AuCu3-type Bi3La; PBE+D3; Hill-averaged Poisson ratio 0.418
cubic Co3O4, +3% equibiaxial strain in (001); CHGNet 0.3.0 (machine-learned potential); volume per atom 9.8 Å^3/atom; vs expt.: unstrained Co3O4 (Fd-3m): volume 9.43 Å³/atom (296 K, diffraction)
cristobalite-type AlO4P (No. 82); GGA-PBE; volume per atom 16.1 Å^3/atom; vs expt.: AlO4P (P3221): volume 12.88 Å³/atom (298 K, diffraction)
Mo; optB88-vdW; volume per atom 15.8 Å^3/atom; vs expt.: volume 15.57 Å³/atom (diffraction)